Computed values

rock-salt cadmium(II) oxide by r²SCAN → volume per atom 13.2 Å³/atom [expt.: volume = 12.94 Å³/atom (diffraction)]